Computed values

Q: What does PBEsol give for NiPtTi₂Si₂ (R3m, rhombohedral) (+2.4% axial strain in the [112̄0] direction)?
A: The computed smallest direct gap is 1.207 eV.

Task: estimate the AM05 result for CdZn4S2Te3 (Cm).
Answer: computed smallest direct gap 1.045 eV

Q: What does HSE06+D3 give for C₄H₅ClN₂O₄ (P2₁/c, monoclinic) (at 4.5 GPa)?
A: The computed smallest direct gap is 4.859 eV.

Task: estimate the N12-SX result for Mo₂WSe₄Te₂ (P3m1, trigonal).
Answer: computed smallest direct gap 1.107 eV

Task: estimate the LDA result for C₁₄H₁₈Au₂Cl₄N₂ (C2/m, monoclinic) ((001) biaxial strain, ε = +1.5%).
Answer: computed smallest direct gap 1.655 eV

Task: estimate the DD-RSH-CAM result for wurtz-stannite GaCd₂AgS₄ ((001) biaxial strain, ε = -3%).
Answer: computed smallest direct gap 2.538 eV
As measured, unstrained GaCd2AgS4 (Pmn21) has a band gap of 2.28 eV (single crystal, 297 K, optical absorption edge).

Task: estimate the PBEsol+D3 result for AsI₂ (P1̄, triclinic).
Answer: computed smallest direct gap 0.978 eV

Q: What does HSE06 give for rock-salt PbTe (Fm-3m)?
A: The computed smallest direct gap is 1.180 eV.
In the lab, it shows a smallest direct gap of 0.32 eV (rocksalt, 300 K, direct).